Calculated properties

Br2CdCl2K2 in I4/mmm by DFT-HSE06 => theoretical E_gap 4.1 eV
MoNbRuTi in F-43m by DFT-r2SCAN => theoretical E_gap 0.0 eV
MgTe in F-43m by DSH => theoretical E_gap 3.7 eV; vs expt.: band gap 3.6 eV
AlGa5N5P in P3m1 by DFT-HSE06 => theoretical E_gap 0.0 eV
B4HfTi in P6/mmm by AM05 => theoretical E_gap 0.0 eV
GeO2 in C2/m by DFT-r2SCAN => theoretical E_gap 3.1 eV; vs expt.: GeO2 (rutile, P42/mnm): band gap 4.6 eV
PdPt2Y in Cmmm by WC => theoretical E_gap 0.0 eV
MgCdHgZnS4 in Pm by evGW0@r2SCAN => theoretical E_gap 2.5 eV